DFT results

When the (11-20) surface of wurtzite InSb (space group P63mc) (7.0 Å film) is calculated with PBE+D3, the surface energy is 0.46 J/m².

When a Ga atom occupying a Zn lattice site (Ga_Zn) in kesterite-type Cu₂ZnSnS₄ (1 in 4) is calculated with PET-MAD-S 1.6 (machine-learned potential), the energy of substitution is 0.63 eV.

We ran SevenNet-0 (machine-learned potential) on Ba1 O6 Sr1 Zr2 (space group I-42m) and found that its formation energy per atom is -3.26 eV atom⁻¹.

When Sc1 Si4 V1 (110) (space group F222) (4.1 Å film) is calculated with DFT-r2SCAN, the WF is 3.68 eV.

When a sheet of Pb1 Sb2 Te4 (space group R-3m) (2 layers) is calculated with DFT-HSE06, the calculated band gap E_g is 0.65 eV.

When the (110) surface of TiNbSi4 (space group F222) (6.2 Å film) is calculated with r2SCAN+SOC, the DOS within ~0.2 eV of E_F is 0.568 states/eV per atom.

When Al substituting for Sn in ZnSnSe2 (space group Pm) (1 in 8) is calculated with DFT-PBEsol, the average of the 8 shortest interatomic distances from the doping site is 3.134 Å and the per-atom volume change ΔV/V_0 is -0.263 %.

When a neutral vacancy on the N sublattice (V_N) (site 1 of 2) in orthorhombic MgGeN₂ (space group Pna2₁) (32-atom cell) is calculated with DFT (LDA), the average nearest-neighbor outward relaxation at the defect site is -0.021 Å and the largest host-atom relaxation distance is 0.113 Å.

We ran WC on tetragonal PbO (remark: doubtful: it includes the strain energy of another functional's geometry) and found that its formation energy per atom is -1.12 eV atom⁻¹. In experiments on PbO (P4/nmm), the formation enthalpy is -219 kJ/mol, or -1.13 eV/atom (litharge, 298 K).

When rock salt YN is calculated with MACE-MPA-0 (machine-learned potential), the V/N is 14.8 Å^3/atom. Measurements on it find a volume of 14.65 Å³/atom (diffraction).

We ran PBE+D3(BJ) on neutral Ga on the S site (Ga_S) in Ga1 In3 S1 Se3 (space group P3m1) (32-atom cell) (remark: doubtful: the moment doesn't fit the electron count, so bands are partly filled on this k-mesh) and found that its calculated widest gap in the density of states around E_F is 0.343 eV and its calculated energy gap between occupied and unoccupied states is 0.000 eV.

When a neutral vacancy on the F sublattice (V_F) (site 3 of 4) in Cs1 F13 P4 (space group I-4) (36-atom cell) is calculated with DFT-PBE, the average nearest-neighbor outward relaxation at the defect site is -0.003 Å and the largest host-atom relaxation distance is 0.367 Å.

When Bi2Sb2Se3Te2S (space group Cm) is calculated with DFT-HSE06 (remark: doubtful: it includes the strain energy of another functional's geometry), the E_mix (ref. Bi₂Sb₂Se₃Te₃ and Bi₂Sb₂Se₃S₃, both Cm) is 18.46 meV atom⁻¹.

When neutral Li on the In site (Li_In) in Ag1 In1 Li2 (space group F-43m) (32-atom cell, from the pure elements) is calculated with WC (remark: doubtful: it includes the strain energy of another functional's geometry), the defect formation energy is 0.80 eV.

We ran DFT-r2SCAN on the (001) surface of galena (PbS) (space group Fm-3m) (14.8 Å film) and found that its calculated direct band gap is 1.081 eV. As measured, bulk PbS (rocksalt, Fm-3m) has a smallest direct gap of 0.41 eV (300 K, direct).

We ran DFT-PBE on the (100) surface of β-Ga2O3 (space group C2/m) (6.0 Å film) (remark: doubtful: it includes the strain energy of another functional's geometry) and found that its surface energy is 0.40 J/m².

We ran DFT (LDA) on a neutral Li interstitial defect (Liᵢ) in Fe1 H8 Mg2 Sr1 (space group P-3m1) (36-atom cell, from the pure elements) (remark: doubtful: it includes the strain energy of another functional's geometry) and found that its defect formation energy is 0.34 eV.

When a neutral Sn-on-Si antisite (site 4 of 5) in SnSi5Ge6 (space group Cm) (36-atom cell, from the pure elements) is calculated with PET-OMat-S (machine-learned potential), the defect formation energy is 0.21 eV.

We ran DFT-PBEsol on Se1 Te1 Zn2 (11-20) (space group P3m1) (6.2 Å film) and found that its conduction band minimum below the vacuum level is 3.53 eV.

We ran DFT-r2SCAN on a Nb atom occupying a Hf lattice site (Nb_Hf) (site 1 of 2) in Hf3 N4 Ti1 (space group Pmmm) (1 in 12) and found that its DOS within ~0.4 eV of E_F is 0.322 states/eV per atom.

We ran DFT-HSE06 on C1 N1 Ta1 Zr1 (space group P3m1) and found that its calculated band gap E_g is 0.00 eV.

When a Si atom occupying a P lattice site (Si_P) (site 2 of 3) in Al4 P3 Sb1 (space group P1) (1 in 12) is calculated with DFT-r2SCAN, the lattice constant a is 3.975 Å, the lattice parameter b is 6.983 Å, the c-axis length is 6.918 Å, the average of the 4 shortest interatomic distances from the doping site is 2.413 Å and the per-atom volume change ΔV/V_0 is 0.612 %.

We ran PBE+D3 on Ge1 Li4 S6 Si1 (010) (space group Cm) (5.9 Å film) and found that its calculated direct band gap is 2.462 eV.

We ran DFT-PBEsol on a P atom occupying a Se lattice site (P_Se) in a sheet of Se2 Zr1 (4.17% P) and found that its thickness excluding van der Waals radii is 3.201 Å, its average of the 3 shortest interatomic distances from the doping site is 2.523 Å and its relative change in area per atom is -1.179 %.